Computed values

Crystal	Space group	Functional	Remark	Result	measured
tetragonal BaC2	I4/mmm	LAK	-	lattice constant a 4.409 Å; lattice constant c 7.277 Å	a = 4.41 Å (tI6)
K2Sn2S5	C2/c	PBE+D3	-	energy of formation -0.8 eV per atom	-
dolomite CaMg(CO3)2	R-3	r²SCAN+rVV10	-	isotropic shear modulus 48.8 GPa; isotropic Young's modulus 127 GPa; isotropic Poisson's ratio 0.296; elastic constant C11 220 GPa; elastic constant C12 75.1 GPa; elastic constant C13 66.1 GPa	shear modulus 45 GPa (dolomite, isotropic polycrystalline average), Young's modulus 116.6 GPa (dolomite), Poisson's ratio 0.292 (trigonal, 298 K, Hill average of single-crystal stiffnesses, ultrasonic pulse), C11 205 GPa (ultrasonic), C12 71 GPa (ultrasonic), C13 57.4 GPa (dolomite, 298 K)
UAs2	P4/nmm	DFT-PBEsol	-	lattice constant a 3.913 Å; lattice constant c 7.911 Å	a = 3.96 Å (tetragonal anti-Cu2Sb type, powder, energy-dispersive X-ray diffraction)
LaVI5O16	P21/c	vdW-DF2	-	lattice constant a 7.750 Å; lattice constant b 18.650 Å; lattice constant c 12.889 Å; cell angle β 124.41 degrees	-
columbite CoNb2O6	-	r²SCAN+U	-	volume 11 Å³ per atom	volume 11.32 Å³/atom (diffraction)
Th3N4	R-3m	hybrid DFT (HSE06)	-	volume 17 Å³ per atom	volume 16.94 Å³/atom (diffraction)
Fe3Al	Fm-3m	DFT (r2SCAN)	-	energy of formation -0.1 eV per atom	formation enthalpy -78 kJ/mol (assessed experimental data)
chalcopyrite CuAlS2	-	revPBE+D3	-	elastic constant C33 122 GPa; elastic constant C44 47.1 GPa; elastic constant C66 47.0 GPa	-
beta-Nb3Br8	-	BLYP	it relaxed far from the starting structure; in its own antiferromagnetic order	net moment 0.0 μB per atom	-
CuHg(SeO3)2	P21/c	SCAN	-	lattice constant a 7.557 Å; lattice constant b 10.443 Å; lattice constant c 7.478 Å; cell angle β 94.68 degrees	-
rock-salt HoN	-	SCAN	-	energy of formation -2.0 eV per atom	formation enthalpy -356 kJ/mol (rock salt)
spinel CoCr2O4	Fd-3m	r²SCAN+D4, with HSE06's ε∞	-	static permittivity 10	-
hexagonal YAlO3	-	rVV10	-	energy of formation -3.5 eV per atom	YAlO3 (perovskite, Pnma): formation enthalpy -1813.4 kJ/mol (298 K)
chalcopyrite CuFeS2	-	PBEsol, harmonic, on the crystal relaxed again in that	without LO-TO splitting	top optical phonon 389 cm⁻¹	-
FeSO4	Pnma	DFT (r2SCAN)	-	lattice constant a 8.710 Å; lattice constant b 6.771 Å	a = 8.704, b = 6.801, c = 4.787 Å (293 K, diffraction, on the paper's own axes)